DFT results

With HSE06 hybrid DFT, we obtain for the (001) surface of Ag2Mg4Ca (P4_2/mnm) (6.8 Å film) a theoretical band gap of 0.00 eV. With r2SCAN meta-GGA, we obtain for the (010) surface of Co2PtNi4 (Imm2) (8.7 Å film) a theoretical band gap of 0.00 eV. Calculations on a two-dimensional crystal of HfSSe (C2/m) (1 layer) with DFT-LDA yield a theoretical band gap of 0.61 eV. Calculations on the (11-20) surface of Bi2Na3K3 (P3m1) (5.6 Å film) with HSEsol yield a theoretical band gap of 0.66 eV. With DFT (PBEsol), we obtain for Li6NCl3 (P-3m1) a theoretical band gap of 2.06 eV. Calculations on ZrHf2Se4Te2 (Cm) with DFT-LDA yield a theoretical band gap of 0.00 eV. With r2SCAN+D3(BJ), we obtain for Zr2GaN (R-3m) a theoretical band gap of 0.00 eV. Calculations on SnPb2STe2 (I4/mmm) with HSE06 hybrid DFT (remark: doubtful: the cells may differ in a second way, such as a distortion that only some of them made, so their differences needn't come from the stated change) yield a theoretical band gap of 0.64 eV. With DFT-LDA, we obtain for Sc3As2Te (C2/m) a theoretical band gap of 0.00 eV. With vdW-DF2, we obtain for SrSnS2 (P21/m) a theoretical band gap of 0.79 eV. Calculations on Hg3InGa2Te3I3 (P31m) with rVV10 yield a theoretical band gap of 0.43 eV. With PBEsol+DMFT, we obtain for the (001) surface of WRh2O6 (P4_2/mnm) (4.5 Å film) a theoretical band gap of 0.53 eV. Calculations on a two-dimensional crystal of zirconium diselenide (P-6m2) (2 layers) with DFT-LDA (remark: doubtful: the gap is so narrow that the bands may be crossed or inverted) yield a theoretical band gap of 0.13 eV. In the lab, ZrSe2 (P-3m1) shows a band gap of 1.1 eV (film, doped, 1 layer, 300 K, ARPES). Calculations on the (11-20) surface of HgCd3Te4 (P3m1) (6.9 Å film) with HISS yield a theoretical band gap of 2.57 eV. Experiment gives Cd0.75Hg0.25Te (alloy, F-43m) an optical gap of 1.15 eV (film, electrodeposited as x = 0.72, annealed at 300 C with Hg loss, optical absorption). Calculations on the (001) surface of PdZrSb (Pnma) (7.9 Å film) with HSE06 hybrid DFT yield a theoretical band gap of 0.00 eV. Calculations on the (010) surface of YAsS (Pnma) (5.7 Å film) with SCAN+rVV10 yield a theoretical band gap of 0.00 eV.